Simulation summary

PBE predicts that orthorhombic N2NbTa (Imm2, no. 44) (+3% axial strain in the [001] direction) has an a-axis length of 2.930 Å, a unit-cell parameter b of 5.754 Å, a c lattice constant of 5.267 Å, a volumetric mass density of 11.29 g/cm^3, a mean nearest-neighbor separation of 2.234 Å and a minimum first-shell distance around Nb of 2.236 Å.
PBEsol predicts that rhombohedral Al6InN7 (R-3m, no. 166) (under an applied pressure of 6 GPa) has an a-axis length of 2.899 Å, a c lattice constant of 50.11 Å, a volumetric mass density of 5.120 g/cm^3, a mean nearest-neighbor separation of 2.038 Å and a ⟨d⟩ from the Al site to its 6 NNs of 2.028 Å.
r2SCAN predicts that rhombohedral Hf3N5Nb2 (R-3m, no. 166) has an a-axis length of 3.157 Å, a c lattice constant of 38.86 Å, a volumetric mass density of 11.75 g/cm^3, a mean nearest-neighbor separation of 2.229 Å, a minimum first-shell distance around N of 2.207 Å and a longest N bond length in the first coordination shell of 2.255 Å.
PBE gives Ti3W3Al2C4 (P-3m1) an a-axis length of 3.027 Å, a c lattice constant of 18.74 Å, a volumetric mass density of 8.903 g/cm^3, a mean nearest-neighbor separation of 2.231 Å, a minimum first-shell distance around Al of 2.796 Å and a longest Al bond length in the first coordination shell of 3.027 Å.
r2SCAN gives orthorhombic Br3CsPb (-1% axial strain in the [100] direction) an a-axis length of 9.750 Å, a unit-cell parameter b of 4.627 Å, a c lattice constant of 16.99 Å, a volumetric mass density of 5.024 g/cm^3, a mean nearest-neighbor separation of 3.115 Å and a minimum first-shell distance around Pb of 2.866 Å. In experiments on Br3CsPb (Pnma), a = 8.258 Å (powder XRD, on the paper's own axes). In experiments on unstrained Br3CsPb (orthorhombic, Pnma), the density is 4.87 g/cm³ (300 K).
PBEsol predicts that 21R-CSi (R3m, no. 160) (+0.75% axial strain in the [1-100] direction) has an a-axis length of 3.097 Å, a c lattice constant of 52.86 Å, a volumetric mass density of 3.199 g/cm^3, a mean nearest-neighbor separation of 1.889 Å, a minimum first-shell distance around C of 1.888 Å and a longest C bond length in the first coordination shell of 1.895 Å. In experiments on unstrained CSi (21R (ccchcch stacking), R3m), a = 3.073, c = 52.78 Å (hexagonal axes). In experiments on unstrained CSi (moissanite, hexagonal, Z = 6, P63mc), the density is 3.218 g/cm³.
PBE predicts that orthorhombic AuCsSe (Cmcm, no. 63) has an a-axis length of 7.357 Å, a unit-cell parameter b of 8.777 Å, a c lattice constant of 7.347 Å, a volumetric mass density of 5.724 g/cm^3, a mean nearest-neighbor separation of 2.864 Å and a minimum first-shell distance around Se of 2.453 Å. Experimentally, it has a = 7.165, b = 8.625, c = 6.862 Å (diffraction, on the paper's own axes).
PBEsol predicts that orthorhombic O5Ta2 (Pbam, no. 55) (-2% biaxial strain parallel to (001)) has an a-axis length of 5.589 Å, a unit-cell parameter b of 11.72 Å, a c lattice constant of 3.550 Å, a volumetric mass density of 6.311 g/cm^3, a mean nearest-neighbor separation of 1.862 Å and a minimum first-shell distance around O of 1.818 Å. As measured, unstrained O5Ta2 (rhombic) has a density of 8.2 g/cm³.
PBEsol predicts that tetragonal Al2FeMnSn2 (P-4m2, no. 115) (-1.2% biaxial strain parallel to (001)) has an a-axis length of 4.029 Å, a c lattice constant of 6.029 Å, a volumetric mass density of 6.822 g/cm^3, a mean nearest-neighbor separation of 2.570 Å, a minimum first-shell distance around Sn of 2.687 Å and a longest Sn bond length in the first coordination shell of 3.277 Å.
PBE gives triclinic B4LiNa7O10 (P1, no. 1) an a-axis length of 6.437 Å, a unit-cell parameter b of 6.524 Å, a c lattice constant of 6.711 Å, a volumetric mass density of 2.421 g/cm^3 and a mean nearest-neighbor separation of 1.708 Å.
r2SCAN gives tetragonal HfO4Sn (P-421m, no. 113) (+3% axial strain in the [110] direction) an a-axis length of 4.871 Å, a c lattice constant of 6.359 Å, a volumetric mass density of 7.954 g/cm^3, a mean nearest-neighbor separation of 2.077 Å, a minimum first-shell distance around O of 2.066 Å and a longest O bond length in the first coordination shell of 2.126 Å.
PBEsol predicts that tetragonal AgMn3N (P-4m2, no. 115) (-2% biaxial strain parallel to (001)) has an a-axis length of 3.831 Å, a c lattice constant of 3.836 Å, a volumetric mass density of 8.455 g/cm^3, a mean nearest-neighbor separation of 2.065 Å, a minimum first-shell distance around Ag of 2.658 Å and a longest Ag bond length in the first coordination shell of 2.764 Å.
PBE gives tetragonal C2In2Ti3Zr3 (P-4m2, no. 115) an a-axis length of 4.432 Å, a c lattice constant of 8.828 Å, a volumetric mass density of 6.424 g/cm^3 and a mean nearest-neighbor separation of 2.373 Å.
PBE predicts that fcc Pd (under an applied pressure of 5 GPa) has an a-axis length of 3.905 Å, a volumetric mass density of 11.87 g/cm^3, a mean nearest-neighbor separation of 2.761 Å, a minimum first-shell distance around Pd of 2.761 Å, a longest Pd bond length in the first coordination shell of 2.761 Å and a ΔV/V0 of -2.708 %. Measurements on Pd (Fm-3m) at ambient pressure find a density of 12 g/cm³ (near STP). Measurements on Pd (fcc, Fm-3m) at ambient pressure find a = 3.89 Å (298 K).
PBE predicts that Pt2Ni2GeSi3 (P4mm) (-2% biaxial strain in the (001) plane) has an a-axis length of 3.291 Å, a c lattice constant of 9.992 Å, a volumetric mass density of 10.20 g/cm^3, a mean nearest-neighbor separation of 2.368 Å, a minimum first-shell distance around Pt of 2.432 Å and a longest Pt bond length in the first coordination shell of 2.972 Å.
PBE gives hexagonal PTa (P63/mmc, no. 194) an a-axis length of 3.296 Å, a c lattice constant of 6.733 Å, a volumetric mass density of 11.11 g/cm^3, a mean nearest-neighbor separation of 2.541 Å, a minimum first-shell distance around P of 2.541 Å and a longest P bond length in the first coordination shell of 2.541 Å. Experimentally, PTa (tetragonal, I41md) has a density of 11.15 g/cm³.